Computed values

| Crystal | Symmetry | System | Functional | Remark | Result | measured |
|---|---|---|---|---|---|---|
| NaScBa2O4 | No. 123 | - | r2SCAN | - | formation energy -2.79 eV atom⁻¹ | - |
| Rh3Si | No. 123 | - | PBEsol+DMFT | - | calculated VBM–CBM gap 0.00 eV | - |
| BaScAs | P4/nmm | - | r2SCAN+SOC | - | DOS within ~0.4 eV of E_F 0.892 states/eV per atom | - |
| Ga2Ba2O5 | No. 12 | - | SevenNet-l3i5 (machine-learned potential) | - | K_0 86 GPa | - |
| 2H-NbS2 | No. 194 | -2.4% (0001) biaxial strain | HSE06+D3(BJ) | - | calculated VBM–CBM gap 0.00 eV | unstrained NbS2 (P63/mmc): band gap = 0 eV (a metal, no gap) |
| Mn8Co | No. 139 | - | vdW-DF2 | not the ground state; doubtful | cell volume per atom 11.3 Å³ per atom | - |
| AgCdAsS4 | I-4 | - | PBEsol | doubtful | orientationally averaged electronic relative permittivity ε_r,∞ 8.415; zero-frequency electronic refractive index (directional average) 2.901 | - |
| InSc3O6 | No. 164 | - | SevenNet-l3i5 (machine-learned potential) | - | cell volume per atom 12.9 Å³ per atom | - |
| PdSbAs | No. 31 | - | PBEsol | - | K_0 109 GPa | - |
| In4NAs2Sb | No. 82 | - | r2SCAN | - | cell volume per atom 26.0 Å³ per atom | - |
| RhFeBaP2 | No. 119 | uniaxially strained by +1% along [001] | r2SCAN | - | cell length a 3.867 Å; c lattice constant 12.72 Å; calculated density 6.252 g/cc; mean distance to the closest neighbouring atom 2.491 Å; smallest first-neighbour distance of barium 3.384 Å; maximum first-shell bond length around barium 4.365 Å | - |
| W2GaAlSc2O12 | No. 147 | - | LDA | doubtful: it includes the strain energy of another functional's geometry | enthalpy of mixing ΔH_mix from the P-31c end members ScAlWO6 and ScGaWO6 -0.902 meV/atom | - |
| Sn2CuNiCo | No. 156 | - | HSE12s+SOC | doubtful: the cell isn't fully relaxed | cell volume per atom 16.4 Å³ per atom | - |
| Fe4Y4B3C | No. 107 | - | r2SCAN | - | cell volume per atom 15.6 Å³ per atom | - |
| CdMg2O3 | No. 164 | - | r2SCAN+rVV10 | - | cell volume per atom 10.5 Å³ per atom | - |
| Mg2SeTe | No. 123 | - | MS2 | - | m_e* 0.25 m₀ | - |